Calculated properties

* Tl (P63/mmc): DFT (PBEsol) electronic DOS in a window of about ±0.2 eV centered on the Fermi energy 0.409 states/eV per atom, mean Fermi speed 11.65 10⁵ m/s, Voigt–Reuss–Hill shear modulus 6.32 GPa, modulus of elasticity (Hill average) 17.91 GPa, elastic stiffness c11 39.85 GPa, elastic stiffness c12 34.21 GPa; vs lab value: shear modulus = 2.71 GPa, Young's modulus = 7.9 GPa (hcp, 298 K), C11 = 40.8 GPa (single crystal, 300 K), C12 = 35.4 GPa (single crystal, 300 K, ultrasonic pulse-echo)
* LaAg2Zn2 (Fmmm): r²SCAN-L calculated energy gap 0.0 eV
* ordered Sn0.5Ge0.4Si0.1 (R3m): DFT (r2SCAN) (remark: without LO-TO splitting) highest phonon wavenumber at q = 0 (without LO–TO splitting) 337 cm^-1
* MgLaNi2Ga2 (P-3m1): DFT (PBEsol) wavenumber of the lowest-lying optical phonon at the Brillouin zone centre (negative if imaginary) 82.52 cm^-1, phonon-limited basal-plane resistivity at 300 K 23.76 μΩ·cm, phonon-limited electrical resistivity ρc at 300 K 74.23 μΩ·cm, electron-phonon coupling strength λ 0.505, electronic mean free path ℓ at 300 K 5.305 nm